First-principles data

Cu2O (P42/nnm), substitutional manganese on the copper site, (001)-oriented, in-plane biaxial strain of -1.5%, 1 of 16 sites doped
functional: PBEsol
computed widest gap near the Fermi level: 0.242 eV
computed gap between filled and empty levels: 0.000 eV
experiment: undoped Cu2O (Pn-3m): band gap 2.2 eV (0 K)

SnSi3 (R3), neutral Si-on-Sn antisite (site 3 of 3), 24-atom cell
functional: LAK
computed widest gap near the Fermi level: 0.830 eV
computed gap between filled and empty levels: 0.830 eV

Al3GaN4 (Pm-3m), Ti substituting for Ga, 1 in 4
functional: HSE06
computed widest gap near the Fermi level: 2.893 eV
computed gap between filled and empty levels: 0.483 eV
net spin moment of the cell: 1 μB
largest spin moment on one atom: 0.820 μB
experiment: Al0.75Ga0.25N (alloy, wurtzite, P63mc): band gap 5.25 eV (film, 300 K, deep-UV photoluminescence)

Mg2ZnO3 (P-3m1), biaxially strained by +1.2% in the (0001) plane ({111} in cubic notation)
functional: PBEsol
computed widest gap near the Fermi level: 3.076 eV
computed gap between filled and empty levels: 3.076 eV

ordered In0.8Ga0.2P (Imm2)
functional: SCAN
computed widest gap near the Fermi level: 1.050 eV
computed gap between filled and empty levels: 1.050 eV
experiment: In0.8Ga0.2P (alloy, F-43m): band gap 1.54 eV (single crystal, 300 K, direct, absorption)

ordered GaTe0.5Se0.5, neutral gallium monovacancy (site 2 of 6) in a sheet, simulation box of 36 atoms
functional: SCAN
computed widest gap near the Fermi level: 1.304 eV
computed gap between filled and empty levels: 0.000 eV

PtS2, isolated sheet
functional: PBE
computed widest gap near the Fermi level: 1.737 eV
computed gap between filled and empty levels: 1.737 eV

Bi4Sb2STe8 (P-1)
functional: r2SCAN+rVV10
computed widest gap near the Fermi level: 0.446 eV
computed gap between filled and empty levels: 0.446 eV

Y2TaNbO8 (C2), substitutional hafnium on the yttrium site (site 2 of 2), on 1 of 4 sublattice sites
functional: r2SCAN0
computed widest gap near the Fermi level: 4.323 eV
computed gap between filled and empty levels: 0.000 eV
net spin moment of the cell: 1 μB
largest spin moment on one atom: 0.382 μB

cubic CsLiMoO4
functional: r2SCAN+rVV10
computed widest gap near the Fermi level: 4.907 eV
computed gap between filled and empty levels: 4.907 eV
experiment: optical gap 4.2 eV (single crystal, optical absorption edge)

1T-SnSSe, substitutional phosphorus on the selenium site, +0.75% equibiaxial strain parallel to (0001), P doping level 16.7%
functional: HSE06
remark: doubtful
computed widest gap near the Fermi level: 0.304 eV
net spin moment of the cell: 0.999 μB
experiment: SnSSe (alloy, P-3m1): band gap 1.59 eV (nanostructure, diffuse reflectance)

MoSeS (P-3m1)
functional: rev-vdW-DF2
computed widest gap near the Fermi level: 0.671 eV
computed gap between filled and empty levels: 0.671 eV
experiment: MoSeS (P3m1): band gap 1.96 eV (film, 1 layer, 13 K, scanning tunnelling spectroscopy)

GaAl3PSb2As (Pm)
functional: PBEsol
computed widest gap near the Fermi level: 0.746 eV
computed gap between filled and empty levels: 0.746 eV

ordered Ge0.75Si0.25 (P3m1)
functional: GFN1-xTB (tight binding)
computed widest gap near the Fermi level: 0.241 eV
computed gap between filled and empty levels: 0.241 eV

InGa3B2P6 (P3m1)
functional: r2SCANh
computed widest gap near the Fermi level: 0.936 eV
computed gap between filled and empty levels: 0.936 eV

Ga2AlP2As (Imm2)
functional: LDA
computed widest gap near the Fermi level: 1.399 eV
computed gap between filled and empty levels: 1.399 eV

ordered Sb2S1.5Se1.5 (Pm)
functional: vdW-DF-C09
computed widest gap near the Fermi level: 0.895 eV
computed gap between filled and empty levels: 0.895 eV
experiment: Sb2S1.5Se1.5 (alloy, Pnma): band gap 1.33 eV (nanostructure, optical absorption)

In4Ga4SSe7 (Pm)
functional: LDA
computed widest gap near the Fermi level: 0.281 eV
computed gap between filled and empty levels: 0.281 eV

Sc2GaAlO6 (R3), substitutional silicon on the gallium site, on 1 of 4 sublattice sites
functional: HSEsol
computed widest gap near the Fermi level: 5.678 eV
computed gap between filled and empty levels: 0.115 eV
net spin moment of the cell: 1 μB
largest spin moment on one atom: 0.079 μB

ordered Zr0.25Ti0.75O2 (C222), neutral oxygen monovacancy (site 3 of 3), simulation box of 36 atoms
functional: PBE
remark: doubtful: the moment doesn't fit the electron count, so bands are partly filled on this k-mesh
computed widest gap near the Fermi level: 2.662 eV
computed gap between filled and empty levels: 0.000 eV

W3MoS6Se2 (P3m1), neutral Li interstitial, 36-atom cell
functional: PBE
computed widest gap near the Fermi level: 0.480 eV
computed gap between filled and empty levels: 0.000 eV

AlN, neutral aluminum monovacancy in a sheet, simulation box of 32 atoms
functional: PBE
computed widest gap near the Fermi level: 1.770 eV
computed gap between filled and empty levels: 0.000 eV

Si3N4 (I41/amd), Al substituting for Si (6-fold site), 1 in 12
functional: LAK
remark: doubtful: the moment doesn't fit the electron count, so bands are partly filled on this k-mesh
computed widest gap near the Fermi level: 4.052 eV
computed gap between filled and empty levels: 0.000 eV
experiment: undoped Si3N4 (amorphous): band gap 5.0 eV (298 K)

ordered Si0.625Ge0.375 (P-43m)
functional: PBEsol0
computed widest gap near the Fermi level: 1.659 eV
computed gap between filled and empty levels: 1.659 eV